With RPBE, we obtain for an ultrathin sheet of AsSSbTe2 (+3.2% biaxial strain in its plane) (remark: doubtful) an electron affinity of 5.0 eV.
With DFT (PBE), we obtain for IrNiSi2V2 [R3m] a density of states within about 0.2 eV of the Fermi level of 0.752 states/eV per atom.
With PBE+U, we obtain for YMnTeO6 [C2/c] a lattice constant a of 5.337 Å, a lattice constant b of 8.841 Å, a lattice constant c of 9.792 Å and a β of the conventional cell of 91.40 °.
Calculations on Ba2GeTe3 [P-3m1] with DFT (PBEsol) yield a density of 5.594 g/cm³, a mean distance to the nearest neighbour of 3.284 Å, a lattice constant a of 4.654 Å, a lattice constant c of 23.11 Å and a mean distance from the Ba site to its 6 nearest neighbours of 3.421 Å.
Calculations on PtS8SnZr2 [C2/m] with HSE06@PBE yield a computed band gap of 1.3 eV.
Calculations on Ge2TiZr [P4/mmm] with DFT-LDA yield a volume of 18 Å³/atom.
With DFT (PBE), we obtain for IrMo3O8 [R-3] (-1.6% biaxial strain in the (0001) plane) a net magnetic moment of 0.4 μB/atom.
With DFT (r2SCAN), we obtain for TiMoC2 [R-3m] (+2.4% uniaxial strain along [0001]) a volume of 10 Å³/atom.
With DFT (PBE), we obtain for O3ScY [Pnma] (+1.5% biaxial strain in the (001) plane) (remark: doubtful) a mean electron effective mass of 1.86 m_e.
With DFT (PBE), we obtain for Al2CTe [R3m] (+4.5% shear strain between [1-100] and [0001]) an energy relative to the unstrained cell of 2.651 meV/atom and a shear stress of 0.936 GPa.
With DFT (r2SCAN), we obtain for O6Sn2TiZr [Pmm2] (remark: doubtful) a mean electron effective mass of 1.47 m_e.
With TASK, we obtain for cubic BaZrO3 [Pm-3m] a computed band gap of 4.4 eV. When it is measured, the band gap is 5.3 eV (cubic perovskite).
Calculations on Ti3SnO8 [C2/m] (-1.2% biaxial strain in the (001) plane) with GFN1-xTB (tight binding) yield a hole mass (harmonic mean over directions) of 0.871 m_e, an energy relative to the unstrained cell of 1.794 meV/atom and a mean in-plane stress, positive in tension of -2.687 GPa.
Calculations on NbVO5 [Cm] (+1.2% biaxial strain in the (010) plane) with DFT (PBEsol) yield a volume of 13 Å³/atom.
Calculations on hexagonal GeSb4Te7 [P-3m1] with DFT (PBEsol) (remark: doubtful: it includes the strain energy of another functional's geometry) yield a formation energy of -0.1 eV/atom. Experiment gives it a formation enthalpy of -135.32 kJ/mol, or -0.11687 eV/atom (layered tetradymite-like, 298 K, silver-saturated, extrapolated from 455-505 K, EMF of galvanic cells).
With B3LYP, we obtain for FeSi-type GeRu (remark: doubtful: the step to a band edge, which was taken from another method's bands, may not hold here) a computed band gap of 1.0 eV. Experiment gives GeRu (P213) a band gap of 0.15 eV (B20 cubic, ceramic, electrical resistivity).